Calculated properties

r²SCAN+rVV10 run on Al₂AgSbTe₂ in I4̄m2, No. 119 finished: density = 4.98 g/cm³, cohesive energy = 3.39 eV/atom
PBEsol, harmonic run on vacancy-ordered double perovskite Cs2TeBr6 in Fm-3m, element: Cs finished: frequency of the lowest optical phonon at the zone's centre by PBEsol (negative if imaginary) = 27 cm⁻¹, highest phonon at Γ without the LO shift by PBEsol = 192 cm⁻¹, lowest phonon among the waves that double the cell (negative if imaginary) by PBEsol = 21 cm⁻¹, most imaginary phonon (negative, or 0 if there is none) by PBEsol = 0 cm⁻¹, top of the phonon spectrum by PBEsol = 219 cm⁻¹, mean phonon frequency by PBEsol = 79 cm⁻¹
r²SCAN+rVV10 run on TlIF₆ in R3̄, No. 148 finished: volume = 18.5 Å³ per atom
rev-vdW-DF2 run on Bi₂YO₄Br in P4/mmm, No. 123 finished: volume = 17.4 Å³ per atom; vs experiment: volume 17.10 Å³/atom (diffraction)
r²SCAN run on Hf₃Lu₂Ca₃O₁₂ in Ia3̄d, No. 230 finished: volume = 14.4 Å³ per atom
r²SCAN+rVV10 run on NiAs-type chromium(II) selenide finished: largest atomic moment = 3.69 μB, magnetisation = 1.23 T, size of the spin polarisation at Fermi level = 100 %; vs experiment: ordered moment 2.9 μB (powder, for Cr, in the basal plane, neutron diffraction)
r²SCANh run on AlInSiO₄ in P6₃, No. 173 finished: computed band gap = 2.39 eV
rev-vdW-DF2 run on CuSbTe in Cmcm, No. 63 finished: volume = 25.9 Å³ per atom
r²SCAN run on CaAl₂O₇B₂ in R32, No. 155 finished: magnetic moment = 0.00 μB per atom
r²SCAN+rVV10 run on Al₂GaAg₂ in I4/mmm, No. 139 finished: magnetic moment = 0.00 μB per atom
r²SCAN run on Zr4N3S in P63/mmc finished: formation energy = -1.87 eV per atom
r²SCAN+rVV10 run on Sn₂PbSe₃ in Cmc2₁, No. 36 finished: density = 6.83 g/cm³, energy above competing phases = 18 meV/atom, cohesive energy = 3.55 eV/atom
HSE run on ReTaO₆ in R3, No. 146 finished: computed band gap = 2.73 eV
HSE06, of the electrons alone, at long wavelengths run on TlAlF₄ (thallium tetrafluoroaluminate) in I4/mcm, No. 140 finished: birefringence = 0.101, refractive index = 1.612
GGA-PBE run on TiSi (titanium monosilicide) in P2₁3, No. 198 finished: density = 4.10 g/cm³, energy above competing phases = 282 meV/atom, cohesive energy = 5.41 eV/atom, states at Fermi level = 0.99 per eV per atom; vs experiment: TiSi (yeite, FeB type, Pnma): density 4.24 g/cm³ (single crystal, calculated from EBSD cell and empirical formula)
r²SCAN run on Ba4PtBiP in P4/mmm finished: density = 6.22 g/cm³, energy above competing phases = 65 meV/atom, cohesive energy = 3.85 eV/atom